vdW-DF-C09 gives a two-dimensional structure of Al2Bi2Cl8Cu2S3 [P63/m, hexagonal] (1 layer) an IP of 6.38 eV. HSEsol gives SrPb2MgNb2O9 [P-3m1] (remark: doubtful: it includes the strain energy of another functional's geometry) an excess enthalpy over a mechanical mixture of P-3m1 Sr3MgNb2O9 and P-3m1 Pb3MgNb2O9 of -1.726 meV/atom. PET-MAD-S 1.6 (machine-learned potential) predicts that TaNbSe8 [P422] has a bulk modulus B0 of 44 GPa. DFT-PBEsol gives O4TiV [Cmmm, orthorhombic] a magnetic moment per atom of 0.17 Bohr magnetons per atom. DFT-PBEsol gives the neutral Hf_{Co} defect in Co2Hf [Fd-3m, cubic] (24-atom cell) an avg. 1NN radial relaxation around the defect (+ outward, − inward) of 0.059 Å and a maximum host-atom displacement of 0.110 Å. DFT-PBE predicts that a (010)-oriented BCoNi surface [Ima2, orthorhombic] (7.5 Å film) has a mean distance to the closest neighbouring atom of 1.999 Å, a film thickness measured between the outermost atomic centers of 6.507 Å and a min. internuclear distance of 1.891 Å. DFT-PBEsol predicts that GeSn [P63mc, hexagonal] has an enthalpy of formation of 0.04 eV per atom. r²SCAN+rVV10 gives a (10-10)-oriented 4H-silicon carbide surface (10.7 Å film, hydrogen-capped) (remark: doubtful: it includes the strain energy of another functional's geometry) a surface energy referenced to the bulk and molecular H2 of 0.161 J/m². optB88-vdW predicts that the neutral Li_{Ta} defect in Li2NbO6Ta [R3, rhombohedral] (40-atom cell, from the pure elements) (remark: doubtful: it includes the strain energy of another functional's geometry) has a formation enthalpy of 12.51 eV. DFT-PBE gives a (11-20)-oriented AsGaInSb surface [P3m1, trigonal] (6.6 Å film) a surface energy per unit area of 0.29 J/m². PBE+D3(BJ) gives the (11-20) surface of GaAlO3 [R3c] (9.7 Å film) a calculated direct gap Eg,dir of 2.401 eV. Experimentally, GaAlO3 (alloy, R-3c) has a band gap of 6.45 eV (film, XPS energy-loss onset). DFT-PBEsol gives a slab model of the (001) surface of GePt2Si (about 7 Å thick (on the ordered crystal's own axes)) a density of states N(E) averaged over approximately EF ± 0.2 eV of 0.360 states/eV per atom.